Calculated properties

## γ-LiBO2
MACE-MPA-0 (machine-learned potential) results
formation energy: -2.52 eV atom⁻¹
lab value: LiBO2 (P21/c): formation enthalpy -1032.2 kJ/mol (298.15 K)

## trigonal CdHg3S3Te (P3m1)
Stillinger-Weber (force field) results
remark: without LO-TO splitting
highest phonon wavenumber at q = 0 (without LO–TO splitting): 359 cm-1

## Sb2O3 (Pccn), +4.5% biaxial strain in the (001) plane, other dimensions held
DFT-PBEsol results
hole effective mass (harmonic mean over directions): 1.127 m_0
mean in-plane stress σ_∥ (positive = tensile): 2.652 GPa

## trigonal InGaAlP3 (P3m1), ε_[1-100] = -1.5%, uniaxial
PET-OMAD-S (machine-learned potential) results
cell volume per atom: 21.8 Å3/atom

## rhombohedral CoPdSi4 (R-3m)
MACE-MPA-0 (machine-learned potential) results
formation energy: -0.33 eV atom⁻¹

## hexagonal CsMgCl3
PET-OMAD-S (machine-learned potential) results
cell volume per atom: 27.6 Å3/atom

## hexagonal AlNbC2 (P-6)
DFT (r2SCAN) results
cell volume per atom: 11.6 Å3/atom

## VS2, free-standing 2D crystal
DFT-PBE results
wavenumber of the lowest-lying optical phonon at the Brillouin zone centre (negative if imaginary): 198.5 cm-1

## tetragonal FePt4Co3 (P-4m2)
DFT-PBEsol results
density of states N(E) averaged over approximately E_F ± 0.2 eV: 1.108 states/eV per atom
spin polarization ratio near the Fermi energy: -47.91 %
largest on-site spin moment: 2.762 μB

## orthorhombic Ti4CN3 (Cmmm)
DFT-PBEsol results
formation energy: -1.71 eV atom⁻¹

## trigonal Ba2OTe (P3m1)
hybrid DFT (HSE06) results
calculated band gap: 2.02 eV
lab value: Ba2OTe (P4/nmm): optical gap 3.0 eV (approximate value)

## cubic Sr2HfGeO6 (Fm-3m)
DFT (r2SCAN) results
remark: doubtful
hole effective mass (harmonic mean over directions): 1.161 m_0

## InAlPBi (R3m), -4.5% biaxial strain in the (0001) plane
MACE-MPA-0 (machine-learned potential) results
E_strain: 35.41 meV atom⁻¹
mean in-plane stress σ_∥ (positive = tensile): -4.358 GPa

## hexagonal ordered Ta0.5Nb0.5C (P-6), biaxially strained by -1.6% in the (0001) plane
DFT-PBEsol results
strain along the (0001) plane normal: 1.262 %

## monoclinic ordered Ge0.5Si4.5C2 (Cm), biaxially strained by +1% in the (100) plane
optB88-vdW results
density of states N(E) averaged over approximately E_F ± 0.4 eV: 0.072 states/eV per atom

## triclinic Se5S (P1), ε_[001] = +1%, uniaxial
r2SCAN+D3(BJ) results
remark: doubtful
hole effective mass (harmonic mean over directions): 0.480 m_0

## Ge4S7Se (P3m1)
PBE+D3(BJ) results
cell volume per atom: 19.7 Å3/atom

## Ag4InBi (P-6m2), at 8 GPa
PET-OMat-S (machine-learned potential) results
cell volume per atom: 19.5 Å3/atom

## orthorhombic Pb2BiTaO6 (Amm2), biaxially strained by +2.4% in the (001) plane
SevenNet-0 (machine-learned potential) results
cell volume per atom: 17.9 Å3/atom

## monoclinic Hf3MoSi4 (Pm)
DFT-PBE results
density of states N(E) averaged over approximately E_F ± 0.2 eV: 0.490 states/eV per atom
spin polarization ratio near the Fermi energy: 8.67 %
largest on-site spin moment: 0.435 μB

## AlGaN2 (P3m1), -3% biaxial strain in the (11-20) plane, other dimensions held
PET-MAD-S 1.6 (machine-learned potential) results
remark: without LO-TO splitting
highest phonon wavenumber at q = 0 (without LO–TO splitting): 772 cm-1

## orthorhombic Ba3AlAs3 (Cmce)
DFT-PBEsol results
cell volume per atom: 31.7 Å3/atom
lab value: volume 32.33 Å³/atom (200 K, diffraction)

## tetragonal Ba3HfZr2O9 (P4/mmm)
SevenNet-l3i5 (machine-learned potential) results
VRH shear modulus G: 91.50 GPa
Hill-averaged Young's modulus: 228.5 GPa

## CdHgSe2 (R3m), -3% biaxial strain in the (0001) plane
DFT (LDA) results
cell volume per atom: 27.2 Å3/atom